Simulation summary

* magnesium-doped CuAlO2 containing 50 mol% CuGaO2, with a dopant concentration of 10^20.14 cm⁻³, after growth in 10^−2 bar of hydrogen at 950 °C, copper share 1 and anion share 0.8 followed by annealing at 600 °C: r2SCAN (remark: hydrogen from H2 or its compound with the anion, whichever gives it the lower chemical potential; in holes, at the solubility limit) doping limit in cm⁻³ (log10) 20.99
* LaRh6ZnGe3 (space group P-6m2): DFT (PBE) ΔEf -0.60 eV per atom
* RaZnOSe (space group Cmcm): DD-r2SCANH with spin-orbit coupling smallest vertical gap relative to the band gap Eg, both from DD-r2SCANH 0.00 eV
* ordered IrGe0.5Si0.5 (space group P21/m), (001) surface: RPBE carbon adsorption energy calculated with the RPBE functional 2.99 eV, RPBE adsorption energy of CH3 0.40 eV, DFT-RPBE adsorption energy of atomic carbon minus that of CH3 2.58 eV
* LaTh2 (space group P6/mmm), (10-11) surface: DFT (PBE) surface energy per unit area 0.93 J/m²
* LaYNi3 (space group Cmc21): r2SCAN meta-GGA calculated density 7.39 g/cc, formation energy with respect to competing phases 32 meV/atom, cohesive energy Ec 4.70 eV per atom, electronic DOS g(EF) 0.63 per eV per atom
* Ir/GaP(110) interface with an interlayer of 3 atomic layers of ZnS: DFT (PBEsol) log10 of the midgap density of states 12.49 per eV and cm², work of separation 1.24 J/m²
* PbZrSi2O8 (space group C2/m): G0W0@r2SCAN theoretical G0W0 band gap 3.54 eV
* witherite (BaCO3) (space group Pnma): DD-r2SCANH with spin-orbit coupling smallest vertical gap relative to the band gap Eg, both from DD-r2SCANH 0.00 eV
* YBiO3 (space group P4/nmm), (001) surface: r2SCAN+D4 surface energy per unit area 0.18 J/m²
* EuSe2 (space group P4/nmm): r2SCAN meta-GGA theoretical bandgap energy 0.00 eV
* La3Cu4Sn4 (space group Immm): r2SCAN meta-GGA ΔEf -0.58 eV per atom
* Heusler Co2FeGe: r2SCAN meta-GGA ΔEf -0.20 eV per atom; vs expt.: formation enthalpy -46 kJ/mol (give or take 0.022, at 298 K, by direct synthesis calorimetry)
* NbMoO4Cl3 (space group P1): r2SCAN+D4 calculated density 3.27 g/cc, formation energy with respect to competing phases 46 meV/atom
* Ta3Ru2CuSn3 (space group Cc): HSE06 hybrid DFT theoretical minimum direct band gap 1.06 eV
* SiC: 4H-SiC with 2 C added, structure a27456: PBEsol total energy change from the initial state -4.52 eV